Crystal & Symmetry & System & Theory & Remark & Result & lab value \\
\hline
ordered Mg0.5Cd0.5Ag & P4/mmm & - & LAK & - & density of states within about 0.2 eV of the Fermi level 0.278 states/eV per atom & - \\
ScAuPd4 & F-43m & - & PET-OMat-S (machine-learned potential) & - & bulk modulus 139 GPa & - \\
ordered Al0.75Ga0.25O & C2 & (001) biaxial strain, ε = +2% & vdW-DF3-opt2 & doubtful & mean electron mass 0.94 electron masses & - \\
Hf5 Rh1 Ru4 & P4/mmm & (001) biaxial strain, ε = +2% & PET-OMat-S (machine-learned potential) & - & volume 17.6 Å³ per atom & - \\
C3H5N9 & P-1 & (001) biaxial strain, ε = -3% & r2SCAN+D3(BJ) & - & volume 9.3 Å³ per atom & unstrained C3H5N9 (P-1): volume 9.92 Å³/atom (150 K, diffraction) \\
H4 K2 Ni1 & I4/mmm & [001]–[100] shear strain: +2.25% & PET-MAD-S 1.6 (machine-learned potential) & - & energy relative to the unstrained cell 0.182 meV/atom; shear stress 0.173 GPa & - \\
γ-MnO2 & C2/m & - & PBEsol+SOC & not the ground state & largest spin moment on one atom 2.744 μB; largest orbital moment on one atom, in size 0.019 μB & MnO2 (rutile, P42/mnm): ordered moment 2.34 μB (for Mn, neutron scattering) \\
Ca1 Po4 Tl2 & I4/mmm & - & TASK & - & density of states within about 0.2 eV of the Fermi level 0.462 states/eV per atom & - \\
Cr2O3 & Immm & spins parallel & HISS & - & calculated band gap 3.86 eV & Cr2O3 (eskolaite, R-3c): band gap 3.5 eV \\
Al1 H6 Lu1 & R-3m & external pressure of 8 GPa & DFT (PBEsol) & - & volume 7.2 Å³ per atom & - \\
Rh5GaP & P4/mmm & - & MACE-MPA-0 (machine-learned potential) & - & energy of formation -0.41 eV per atom & - \\
fluorite-type GeO2 & - & - & DFT-LDA & - & volume 9.0 Å³ per atom & GeO2 (P42/mnm): volume 9.22 Å³/atom (diffraction) \\
Ag4InSn2Sb & Pmm2 & - & DFT (PBEsol) & without LO-TO splitting & top optical phonon 148 cm⁻¹ & - \\
Au2HgGeTe2S2 & C2 & - & r2SCAN meta-GGA & - & energy of formation -0.12 eV per atom & - \\
Hf1 Pt2 Se3 Te3 & P3m1 & - & rVV10 & - & elastic constant C33 41.46 GPa; elastic constant C44 20.30 GPa; Poisson's ratio (Hill average) 0.256 & - \\
CoAsS3 & C2/m & - & r2SCAN+rVV10 & - & density 4.179 g/cm³; mean distance to the nearest neighbour 2.273 Å; lattice constant a 5.997 Å; lattice constant b 10.28 Å; lattice constant c 6.220 Å; β of the conventional cell 107.6 ° & - \\